Computed values

With r2SCAN+rVV10, we obtain for tetragonal GeSe2 (P42/nmc) a crystal density of 4.99 g cm⁻³, an energy relative to competing phases of 31 meV per atom and an energy of cohesion of 3.43 eV per atom. In the lab, GeSe2 (amorphous) shows a density of 4.16 g/cm³ (293 K). In the lab, GeSe2 (phase not stated) shows a cohesive energy of 3.14 eV per atom (heats of formation).

With HSE06 hybrid DFT, we obtain for brannerite-type V2ZnO6 a calculated smallest direct gap of 3.85 eV. As measured, it has a smallest direct gap of 2.6 eV (powder, diffuse reflectance).

Calculations on chalcopyrite BeGeAs2 with r2SCAN meta-GGA yield a highest principal lattice thermal conductivity (LTC) at room temperature from an r2SCAN phonon BTE calculation of 46.43 W m-1 K-1 and a r2SCAN isotope effect P = (κ_pure − κ_nat)/κ_nat on the lattice thermal conductivity at room temperature of 5.9 %.

With linear response in r2SCAN, we obtain for hexagonal InHf3C2 (P63/mmc) an electron-phonon coupling constant of 0.22.

Calculations on orthorhombic Sr2LiGe3 (Fmmm) with r2SCAN+rVV10 yield a magnetic moment per atom of 0.00 Bohr magnetons per atom.

Calculations on cubic RuTcZrSc (F-43m) with DFT (PBEsol) yield a shear modulus of 62 GPa and a Young's modulus of 167 GPa.

With r2SCAN meta-GGA, we obtain for stannite ZnCu2SiTe4 (I-42m) a r2SCAN electronic dielectric constant of 10.83.

Calculations on cubic InY3N (Pm-3m) with G0W0 from r2SCAN yield a τe at 2 eV (G₀W₀) of 3.7 fs, a mean free path for inelastic scattering of 2 eV electrons at the G0W0 level of 1.3 nm, a mean free path for inelastic scattering of 5 eV electrons at the G0W0 level of 0.5 nm, a G0W0 quasiparticle lifetime of holes 2 eV below the Fermi level of 6.4 fs and an inelastic scattering length of holes at 2 eV in the G0W0 approximation of 2.3 nm.